DFT results

Formula & Symmetry & experiment & Method & Result \\
\hline
Hf₃Ge₂ & P4/mbm, No. 127 & - & r2SCAN meta-GGA & highest mode slope 3.1 cm-1/GPa; highest mode Gruneisen parameter 1.80; least Gruneisen parameter of modes from 50 cm-1 0.7; bulk modulus 142 GPa \\
YbHg₃ & P6₃/mmc, No. 194 & - & r2SCAN meta-GGA & highest mode slope 4.7 cm-1/GPa; highest mode Gruneisen parameter 2.30; least Gruneisen parameter of modes from 50 cm-1 2.2; bulk modulus 51 GPa \\
Y₂InSbO₇ & Imma, No. 74 & - & r2SCAN meta-GGA & highest mode slope 5.1 cm-1/GPa; highest mode Gruneisen parameter 1.13; least Gruneisen parameter of modes from 50 cm-1 0.7; bulk modulus 177 GPa \\
CaTiF₆ & Fm3̄m, No. 225 & bulk modulus = 29 GPa (powder, 295 K, high-pressure X-ray diffraction) & r2SCAN meta-GGA & highest mode slope 11.4 cm-1/GPa; highest mode Gruneisen parameter 1.11; least Gruneisen parameter of modes from 50 cm-1 -1.8; bulk modulus 64 GPa \\
B11 TiAg & P4/nmm, No. 129 & - & r2SCAN meta-GGA & highest mode slope 3.2 cm-1/GPa; highest mode Gruneisen parameter 1.20; least Gruneisen parameter of modes from 50 cm-1 0.97; bulk modulus 114 GPa \\
SrTe₃O₈ & P4₂/m, No. 84 & - & r2SCAN meta-GGA & highest mode slope 6.2 cm-1/GPa; highest mode Gruneisen parameter 0.80; least Gruneisen parameter of modes from 50 cm-1 0.09; bulk modulus 94 GPa \\
beta-V₂O₅ & - & V2O5 (Pmmn): bulk modulus = 50 GPa & r2SCAN+rVV10 & highest mode slope 0.7 cm-1/GPa; highest mode Gruneisen parameter 0.03; least Gruneisen parameter of modes from 50 cm-1 -0.41; bulk modulus 44 GPa \\
ilmenite-type ZnTiO₃ & R3̄, No. 148 & - & r2SCAN meta-GGA & highest mode slope 3.8 cm-1/GPa; highest mode Gruneisen parameter 1.02; least Gruneisen parameter of modes from 50 cm-1 0.77; bulk modulus 191 GPa \\
Ba3MnN3 & P63/m & - & r2SCAN meta-GGA & highest mode slope 5.9 cm-1/GPa; highest mode Gruneisen parameter 0.29; least Gruneisen parameter of modes from 50 cm-1 0.0; bulk modulus 36 GPa \\
Zr₁₁Os₄ & Fm3̄m, No. 225 & - & r2SCAN meta-GGA & highest mode slope 1.9 cm-1/GPa; highest mode Gruneisen parameter 1.13; bulk modulus 143 GPa \\
K₅La₄Si₄O₁₆F & I4̄, No. 82 & - & r2SCAN meta-GGA & highest mode slope 7.0 cm-1/GPa; highest mode Gruneisen parameter 0.68; least Gruneisen parameter of modes from 50 cm-1 -3.5; bulk modulus 92 GPa \\
Sc6MoO12 & R-3 & - & r2SCAN meta-GGA & highest mode slope 4.5 cm-1/GPa; highest mode Gruneisen parameter 0.99; least Gruneisen parameter of modes from 50 cm-1 0.33; bulk modulus 179 GPa \\